{"formula": "Ag2Sr3Ge3", "sg": "Cmcm", "xc": "DFT (r2SCAN)", "cell volume per atom [Å^3/atom]": 26.3}
{"formula": "Pu2KBr8", "sg": "P-1", "xc": "r2SCAN+U", "cell volume per atom [Å^3/atom]": 36.9}
{"formula": "Rb2BO3", "sg": "P63/mmc", "xc": "DFT (r2SCAN)", "cell volume per atom [Å^3/atom]": 19.6}
{"formula": "HfCo5", "sg": "F-43m", "xc": "DFT (r2SCAN)", "cell volume per atom [Å^3/atom]": 12.5}
{"formula": "NpBr2Cl2", "sg": "Cmmm", "xc": "r2SCAN+rVV10", "cell volume per atom [Å^3/atom]": 31.6}
{"formula": "Sr3Mn2WO9", "sg": "P-3m1", "xc": "r2SCAN+U", "cell volume per atom [Å^3/atom]": 12.3}
{"formula": "BeZnTe2", "sg": "P3m1", "xc": "r2SCAN+rVV10", "cell volume per atom [Å^3/atom]": 25.2}
{"formula": "Pd3AgS4", "sg": "P42/m", "xc": "DFT (r2SCAN)", "cell volume per atom [Å^3/atom]": 18.3}
{"formula": "Sc3PSe2", "sg": "Immm", "xc": "DFT (r2SCAN)", "cell volume per atom [Å^3/atom]": 19.9}
{"formula": "CuLaCaS3", "sg": "Pnma", "xc": "DFT (r2SCAN)", "cell volume per atom [Å^3/atom]": 21.3}
{"formula": "Fe2AgTlI8", "sg": "C2/m", "xc": "r2SCAN+U+rVV10", "cell volume per atom [Å^3/atom]": 39.6}
{"formula": "In7Ca", "sg": "Fm-3m", "xc": "DFT (r2SCAN)", "cell volume per atom [Å^3/atom]": 26.2}
{"formula": "Tl3CeBi2S6", "sg": "C2/m", "xc": "r2SCAN+rVV10", "cell volume per atom [Å^3/atom]": 27.2}
{"formula": "Ba6Ca2RuIr3O18", "sg": "Cm", "xc": "DFT (r2SCAN)", "cell volume per atom [Å^3/atom]": 14.7}
{"formula": "CuSnO5As", "sg": "C2/c", "xc": "DFT (r2SCAN)", "cell volume per atom [Å^3/atom]": 13.2}
{"formula": "EuGeB2O6", "sg": "R-3", "xc": "DFT (r2SCAN)", "cell volume per atom [Å^3/atom]": 10.8}
{"formula": "Na4CeSc3Se8", "sg": "R-3m", "xc": "DFT (r2SCAN)", "cell volume per atom [Å^3/atom]": 24.3}
{"formula": "C15H8OCl4", "sg": "P1", "xc": "r2SCAN+rVV10", "cell volume per atom [Å^3/atom]": 11.9, "expt.": "volume 12.71 Å³/atom (296 K, diffraction)"}
{"formula": "Li2VHO2", "sg": "P-3m1", "xc": "DFT (r2SCAN)", "cell volume per atom [Å^3/atom]": 8.6}
{"formula": "MnCrV2", "sg": "F-43m", "xc": "DFT (r2SCAN)", "cell volume per atom [Å^3/atom]": 12.9}
{"formula": "HgTlRbCl6", "sg": "P312", "xc": "r2SCAN+rVV10", "cell volume per atom [Å^3/atom]": 31.5}
{"formula": "PtIrW", "sg": "Imm2", "xc": "DFT (r2SCAN)", "cell volume per atom [Å^3/atom]": 14.9}
{"formula": "PuCs2Se2Cl2", "sg": "I4/mmm", "xc": "r2SCAN+rVV10", "cell volume per atom [Å^3/atom]": 37.4}
{"formula": "Fe7Ta4Ge6", "sg": "Im-3m", "xc": "DFT (r2SCAN)", "cell volume per atom [Å^3/atom]": 13.8}